First-principles data

Compound  Symmetry  Method  Remark  Volume [Å³ per atom]  experimental value
bismuth monotelluride  Fm-3m, #225  DFT (PBEsol)  -  32.6  volume 33.85 Å³/atom (diffraction)
Hf4NiGa  P4/mcc  DFT (PBEsol)  -  18.3  -
NiAs-type IrSn  P63/mmc, #194  optB88-vdW  -  20.1  volume 19.05 Å³/atom (diffraction)
MoCo  R-3m, #166  DFT-LDA  not the ground state  12.5  -